Within r2SCAN0, Si2O3(SO4) (C2) is found to have a calculated min. direct gap of 8.74 eV, a density ρ of 2.34 g/cc and an energy relative to competing phases of 6 meV per atom.

Within PBEsol, monoclinic lanthanum niobate is found to have a density ρ of 6.03 g/cc. Measurements on LaNbO4 (C2/c) find a density of 5.906 g/cm³ (monoclinic, powder, X-ray density, XRD unit cell).

Within r2SCAN+rVV10, Ba2Ge5S12 (P1) is found to have a density ρ of 3.67 g/cc, an energy relative to competing phases of 54 meV per atom and a crystal binding energy relative to isolated atoms of 4.10 eV atom⁻¹.

Lu2CoTcO6 (P21/m) was studied in r2SCAN, where its E_f equals -2.6 eV atom⁻¹.

PbCdI2Br2 (C2/m) was studied in r2SCAN+rVV10, where its E_f equals -0.9 eV atom⁻¹.

Within r2SCAN+U, Rb2MgCrF6 (Pmc2_1) is found to have a density ρ of 4.20 g/cc and an energy relative to competing phases of 27 meV per atom.

Within r2SCAN+rVV10, CdTe2 (Pa-3) is found to have an atomic volume of 31 A^3/atom.

Tm(OH)3 (thulium hydroxide) (Pc) was studied in HSE06 (remark: 4f levels left out), where its calculated min. direct gap equals 6.53 eV.

BaCaSbF (P21/c) (no spin) was studied in r2SCAN+rVV10, where its atomic volume equals 29 A^3/atom.

Within r2SCAN with independent particles and HSE06's gap, where absorption reaches 1 per μm, La3Cu3Sb4 (I-43d) (gap: HSE06, wavelength: 589, thickness: 500) (remark: by direct transitions alone, 0.18 eV above the indirect gap) is found to have an optical absorption edge taken at α = 1 μm⁻¹ of 0.71 eV.

HoSeF (Pnma) was studied in r2SCAN+rVV10, where its E_f equals -3.3 eV atom⁻¹.

Within HSE06, KAuO2 (potassium aurate) (Pmmm) is found to have a calculated band-gap energy of 3.0 eV.

ScPt2Si2 (P4/nmm) was studied in r2SCAN, where its density ρ equals 10.11 g/cc, its energy relative to competing phases equals 30 meV per atom, its crystal binding energy relative to isolated atoms equals 5.97 eV atom⁻¹ and its density of states at the Fermi energy equals 0.51 per eV per atom.

Li3Mg3Cu2 (I-4m2) was studied in r2SCAN, where its calculated band-gap energy equals 0.0 eV.

Within r2SCAN+rVV10, Au2O2(NO3) (C2/m) is found to have a net spin moment of 0.0 μB/atom.

TaFe3 (P4/mmm) was studied in r2SCAN, where its atomic volume equals 13 A^3/atom.

Within r2SCAN+rVV10, Cs2In3Br9 (P321) is found to have an E_f of -1.3 eV atom⁻¹.

DyTl (Pm-3m) was studied in PBE, where its E_f equals -0.3 eV atom⁻¹.

TlAu3Se2 (P-3m1) was studied in HSE06, where its calculated min. direct gap equals 1.72 eV, its density ρ equals 9.01 g/cc and its energy relative to competing phases equals 26 meV per atom.

MnPdO4 (I4_1md) was studied in a study of an altermagnet's splitting in HSE06 (with r2SCAN's k-mesh correction) (remark: from a coarse k-mesh), where its average altermagnetic splitting ⟨ΔE⟩ from HSE06 equals 0.060 eV.

Y2TeI4 (P2_1/m) was studied in HSE06, where its calculated band-gap energy equals 2.0 eV.

Within r2SCAN, U3Fe5Ge2 (P4/mmm) is found to have a density ρ of 12.28 g/cc, an energy relative to competing phases of 228 meV per atom, a crystal binding energy relative to isolated atoms of 4.71 eV atom⁻¹ and a density of states at the Fermi energy of 0.91 per eV per atom.

CaBi2Ta2O9 (calcium bismuth tantalate) (Fmm2) was studied in r2SCAN, where its atomic volume equals 14 A^3/atom. Measurements on CaBi2Ta2O9 (Cmc21) find a volume of 13.21 Å³/atom (diffraction).

CuSbSe2 (P-3m1) was studied in r2SCAN+rVV10, where its net spin moment equals 0.0 μB/atom.

CuNiO2 (I4_1/amd) was studied in r2SCAN+U, where its atomic volume equals 9 A^3/atom.

Within r2SCAN+rVV10, Cs2AgSb (Cmcm) is found to have a net spin moment of 0.0 μB/atom.

He2CoFeF6 (P4/mmm) was studied in r2SCAN+U fit to orders, where its magnon bandwidth W from a fit to the energies of magnetic configurations equals 108 meV, its θCW (fit to energies of magnetic configurations) equals -832 K, its spin-wave velocity (total-energy mapping) equals 28.4 km/s and its molecular-field Néel point (fit to ordered spin states) equals 768 K.

Within r2SCAN+rVV10, K2SiO3 (C2/m) is found to have a density ρ of 2.70 g/cc and a crystal binding energy relative to isolated atoms of 5.08 eV atom⁻¹. Experiment gives K2SiO3 (phase not stated) a density of 2.27 g/cm³.

Li2TiS3 (C2/m) was studied in PBE, where its calculated band-gap energy equals 0.8 eV.

La3Sb2As (P-3m1) was studied in r2SCAN, where its K0 equals 59 GPa.

BaMg(SO4)2 (P-3m1) was studied in r2SCAN, where its density ρ equals 3.47 g/cc, its energy relative to competing phases equals 5 meV per atom and its crystal binding energy relative to isolated atoms equals 4.95 eV atom⁻¹.

BaSn4 (I-4m2) was studied in r2SCAN, where its density ρ equals 5.56 g/cc, its energy relative to competing phases equals 272 meV per atom, its crystal binding energy relative to isolated atoms equals 3.16 eV atom⁻¹ and its density of states at the Fermi energy equals 0.66 per eV per atom.